Computed values

Na2CsNbO4 in I-42m by HSE06 (remark: without LO-TO splitting) → ω_max(Γ) 831 cm^-1
cubic Sr3MgO in Pm-3m by vdW-DF → enthalpy of formation -1.3 eV atom⁻¹
trigonal Ga8N5P3 in P3m1 by PBEsol (remark: without LO-TO splitting) → ω_max(Γ) 640 cm^-1
rhombohedral Sc2SeS in R3m by r2SCAN+rVV10 (remark: doubtful: it includes the strain energy of another functional's geometry) → enthalpy of formation -1.9 eV atom⁻¹
tetragonal Cu2CdI4 in P-42m by PET-OMat-S (machine-learned potential) → arithmetic mean of the Voigt and Reuss shear moduli 9.47 GPa, VRH-averaged elastic modulus E 24.65 GPa, c11 28.46 GPa, c12 17.39 GPa, c13 16.87 GPa, c33 27.57 GPa
rhombohedral Sc6YBiO12 in R-3 by MACE-MPA-0 (machine-learned potential) → arithmetic mean of the Voigt and Reuss shear moduli 58.27 GPa, VRH-averaged elastic modulus E 153.6 GPa, c11 213.8 GPa, c12 98.03 GPa, c13 110.0 GPa, c33 202.9 GPa
orthorhombic Zr2TiC3 in Immm by r2SCAN+D3(BJ)-ATM → density of states within about 0.2 eV of the Fermi energy 0.134 states/eV per atom, directionally averaged bare plasma frequency 3.314 eV, orientation-averaged ρλ product 29.66 10⁻¹⁶ Ω m²
hexagonal ZrTa2C in P63/mmc, on the lattice of ZrW2C by HSE06 → density of states within about 0.2 eV of the Fermi energy 0.657 states/eV per atom
rhombohedral Tl3AsSe3 in R3m, at 0.5 GPa by OFR2 → average volume per atom 28 Å3/atom; vs observed: Tl3AsSe3 (R3m) at ambient pressure: volume 28.50 Å³/atom (diffraction)
tetragonal Hg5S4Se in I4/mmm by HISS → average volume per atom 21 Å3/atom
orthorhombic MgZr3N in Pmmm, at 12 GPa by r2SCAN → frequency of the lowest Γ-point optical mode (negative values denote imaginary frequencies) 139.8 cm^-1
tetragonal AgCuZnSiTe4 in I-4 by r2SCAN → enthalpy of formation -0.2 eV atom⁻¹
trigonal CaInVF6 in P312, -2.25% uniaxial strain along [0001] by PET-OMat-S (machine-learned potential) (remark: without LO-TO splitting) → ω_max(Γ) 471 cm^-1
tetragonal Sc2RuFe in P4/mmm by PBEsol+SOC → magnetic moment per atom 0.3 Bohr magnetons per atom
monoclinic fergusonite LuNbO4 by LDA (VWN) → computed minimum direct band gap 3.658 eV
trigonal BaMgAu2Al2 in P-3m1 by AM05 → density of states within about 0.2 eV of the Fermi energy 0.447 states/eV per atom
trigonal TiPt2Se4Te2 in P-3m1, +1% uniaxial strain along [11-20] by rVV10 → magnetic moment per atom 0.0 Bohr magnetons per atom
rhombohedral In2ZrN2 in R-3m by HSE06+D3(BJ) → electron effective mass m* 0.30 m_0
cubic Zr6PtZn in Pm-3 by HISS → density of states within about 0.2 eV of the Fermi energy 0.705 states/eV per atom
cubic ScZrGa4 in F-43m by HSE06 → isotropic Poisson ratio (VRH) 0.204, aggregate compressional wave velocity VP 5.639 km s⁻¹, transverse sound velocity vt of the polycrystalline aggregate 3.439 km s⁻¹, Debye temperature from elastic constants 438.0 K
orthorhombic K4Na3LiS2Se2 in Fmm2 by r2SCAN+SOC → computed electronic band gap 2.9 eV
triclinic Ga4SeSTe4 in P1 by GAM → hole eff. mass (directional harmonic avg.) 0.428 m_0, mixing enthalpy with respect to Cc Ga2SeTe2 and Cc Ga2STe2 0.647 meV per atom
CaAuSi2 in P63/mmc by SOGGA → frequency of the lowest Γ-point optical mode (negative values denote imaginary frequencies) 34.76 cm^-1
cubic TaVMoRh in F-43m by PBEsol+SOC → density of states within about 0.2 eV of the Fermi energy 1.203 states/eV per atom
triclinic MnAl2S2Se2 in P1 by DD-RSH-CAM → maximum local spin moment 4.623 Bohr magnetons
tetragonal LiBeSb in P4/nmm by PET-MAD-S 1.6 (machine-learned potential) → frequency of the lowest Γ-point optical mode (negative values denote imaginary frequencies) 32.66 cm^-1
RuNi3 in I4/mmm by PET-OMat-S (machine-learned potential) → enthalpy of formation 0.1 eV atom⁻¹
3C-SiC, +0.5% biaxial strain in the (111) plane by WC → E(ε) − E(0) 0.948 meV per atom, ⟨σ∥⟩ (tension positive) 2.917 GPa
D03 Fe3Al, -1% biaxial strain in the (001) plane by HSE12s (remark: doubtful: the cells may be in different spin or electronic states, so their differences needn't come from the stated change) → frequency of the lowest Γ-point optical mode (negative values denote imaginary frequencies) -437.6 cm^-1
cubic RhAsS in P213 by HSE06 → computed electronic band gap 2.0 eV; vs observed: RhAsS (phase not stated): band gap 1.2 eV
rhombohedral BaSrSbI in R3m by PBEsol → average volume per atom 41 Å3/atom
trigonal Ga3Al2BAs6 in P3m1, +0.8% biaxial strain in the (0001) plane by LDA → E(ε) − E(0) 1.418 meV per atom, ⟨σ∥⟩ (tension positive) 1.358 GPa